Calculated properties

TiNbC2 in P4/mmm; DFT-PBEsol; formation energy: -0.81 eV/atom
IrNi2Cu2Al5 in Cm; DFT-PBEsol; formation energy: -0.50 eV/atom
ordered W0.25Mo0.75N in P-3m1; MACE-MPA-0 (machine-learned potential); formation energy: -0.37 eV/atom
ordered SnGe0.5Si0.5CN4 in Pm; DFT-PBE; formation energy: 0.41 eV/atom
HgSnCO in R3m; DFT-r2SCAN (remark: doubtful: it includes the strain energy of another functional's geometry); formation energy: 0.06 eV/atom
ordered GaAs0.5Sb0.5 in Pmc2_1; vdW-DF-cx (remark: doubtful: it includes the strain energy of another functional's geometry); formation energy: -0.19 eV/atom
zinc-blende InSb in F-43m; DFT-PBE; formation energy: -0.12 eV/atom; vs observed: formation enthalpy = -30.5 kJ/mol (zincblende, 300 K)
InPb4Te5 in I4/mmm; DFT-PBEsol; formation energy: -0.34 eV/atom
Cu2NiSn in Cmcm; MACE-MPA-0 (machine-learned potential); formation energy: -0.07 eV/atom; vs observed: Cu2NiSn (alloy, Fm-3m): formation enthalpy = -56.39 kJ/mol (298 K, tin solution drop calorimetry)
NbMoReS6 in Cm; PET-MAD-S 1.6+D3(BJ) (machine-learned potential); formation energy: -1.02 eV/atom
ZnInAlO4 in Imma; MACE-MPA-0+D3(BJ) (machine-learned potential); formation energy: -2.21 eV/atom
K5Sr2Sb3 in I4/mmm; DFT (LDA) (remark: doubtful: it includes the strain energy of another functional's geometry); formation energy: -0.65 eV/atom